## InAlN2 (010) (#33), 13.3 Å thick layer
r2SCAN meta-GGA results
electron affinity: 4.0 eV

## zinc-blende AlP (110), 7.7 Å thick layer
DFT (PBEsol) results
IP: 5.8 eV

## Mg2Zn3S5 (11-20) (#160), 3.9 Å thick layer
DFT (PBEsol) results
electron affinity: 3.2 eV

## cristobalite-type GeO2 (001) (#92), 11.0 Å thick layer
DFT (PBE) results
avg. NN distance r_NN: 1.740 Å
slab thickness d between the centres of the outermost atoms: 10.52 Å
shortest nearest-neighbor distance: 1.639 Å

## In2CTe (#160)
DFT (PBEsol) results
average volume per atom: 24 Å³ per atom

## MgO (001), 4.2 Å thick layer
PW91 results
surface energy σ: 0.9 J/m2
experimental value: surface energy 1.2 J/m² (rock-salt, (001) face)

## CsErSe3S (#39)
HSE06+D3(BJ)-ATM results
remark: not the ground state
maximum spin magnetic moment on a single atom: 2.997 Bohr magnetons

## GaAl4N5 (R3m)
DFT (PBEsol) results
lattice parameter a: 3.113 Å
lattice constant c: 38.12 Å

## BaZrPI (11-20) (#160), 6.1 Å thick layer
DFT (PBE) results
work function Φ: 2.4 eV

## HfVSe4 (P2/m)
DFT (PBE) results
electronic density of states near the Fermi level (within about 0.2 eV): 0.456 states/eV per atom
degree of spin polarisation around E_F: 70.10 %
maximum spin magnetic moment on a single atom: 1.191 Bohr magnetons

## Sc2AlN3 (001) (#139), 6.5 Å thick layer
DFT (PBE) results
avg. NN distance r_NN: 2.059 Å
slab thickness d between the centres of the outermost atoms: 4.149 Å
shortest nearest-neighbor distance: 2.044 Å

## Ru2GeSi (#4)
rSCAN results
remark: doubtful: it includes the strain energy of another functional's geometry
E_form: -0.4 eV/atom

## MgZnRh4O8 (#216)
revPBE results
hole effective mass (harmonic mean over directions): 2.450 m₀

## Zr3SiO8 (#215)
MACE-MPA-0+D3(BJ) (machine-learned potential) results
average volume per atom: 11 Å³ per atom

## Sn2SiGeO8 (#1)
PBE+D3 results
average volume per atom: 18 Å³ per atom

## InGa2Al3As6 (Cm)
PET-OMAD-S (machine-learned potential) results
E_form: -0.3 eV/atom

## PbSiAs2 (R3m)
PBE+D3(BJ) results
lattice parameter a: 3.876 Å
lattice constant c: 26.04 Å
ρ_calc: 5.663 g/cc
avg. NN distance r_NN: 2.460 Å
mean layer spacing: 8.681 Å

## ZnSiO3 (#12)
MACE-MPA-0 (machine-learned potential) results
remark: doubtful: it relaxed to a cell whose proportions differ from the given one's by over 8%
average volume per atom: 14 Å³ per atom
experimental value: ZnSiO3 (C2/c): volume 11.05 Å³/atom (diffraction)

## Li2BrCl (#123)
DFT (PBE) results
remark: doubtful
hole effective mass (harmonic mean over directions): 1.182 m₀

## Bi4O4Cl3Br (Amm2), neutral Bi interstitial, 24-atom cell
PBE+D3(BJ) results
theoretical largest spacing between adjacent energy levels near the Fermi level: 1.488 eV
theoretical energy of the lowest unoccupied state relative to the highest occupied state: 0.213 eV

## NaBiTi2O6 (#146), neutral Bi-on-Ti antisite defect (6-fold site), 40-atom simulation cell
DFT (PBEsol) results
net spin magnetisation per cell: 0.944 Bohr magnetons
maximum spin magnetic moment on a single atom: 0.125 Bohr magnetons

## LaAl4 (100) (#139), 4.3 Å thick layer
WC results
remark: doubtful: it includes the strain energy of another functional's geometry
surface energy σ: 1.2 J/m2

## Hf4C3N (#221)
DFT-LDA results
ρ_calc: 13.46 g/cc
avg. NN distance r_NN: 2.275 Å
lattice parameter a: 4.551 Å
average distance from C to its 6 nearest neighbors: 2.275 Å
average distance from N to its 6 nearest neighbors: 2.275 Å

## 3R-CaSi2 (10-11) (#166), 6.5 Å thick layer
DFT (PBEsol) results
electronic density of states near the Fermi level (within about 0.2 eV): 0.426 states/eV per atom

## ZnCdTe2 (#115)
DFT (PBEsol) results
highest phonon frequency at q = 0 for the cell used in the calculation: 173.6 1/cm
enthalpy of mixing ΔH_mix from the F-43m end members ZnTe and CdTe: 10.28 meV per atom

## Bi2TeI (#166), As-for-Te substitution, 1 of 8 replaced
r2SCAN+D3(BJ) results
remark: doubtful
ΔE_sub: 0.6 eV

## WMoS4 (#12), 2D form, 1-layer-thick film
PBE+D3(BJ) results
electron affinity: 4.0 eV

## LiMnAs (100) (#129), 9.6 Å thick layer
DFT-LDA results
remark: not the ground state
work function Φ: 3.7 eV

## SnSi5C6 (P3m1)
DFT (PBE) results
E_form: 0.0 eV/atom

## ZrCuSn2 (100) (#129), 8.3 Å thick layer
DFT (PBEsol) results
avg. NN distance r_NN: 2.744 Å
slab thickness d between the centres of the outermost atoms: 6.704 Å
shortest nearest-neighbor distance: 2.572 Å

## Cu
DFT (PBEsol) results
lattice parameter a: 3.559 Å
ρ_calc: 9.363 g/cc
avg. NN distance r_NN: 2.517 Å
shortest nearest-neighbor distance: 2.517 Å
experimental value: a = 3.61 Å (fcc, 298 K), density 8.93 g/cm³ (cubic, 298 K)

## L12 HfAl3 (111), 21.1 Å thick layer
DFT (PBEsol) results
avg. NN distance r_NN: 2.831 Å
slab thickness d between the centres of the outermost atoms: 19.09 Å
shortest nearest-neighbor distance: 2.753 Å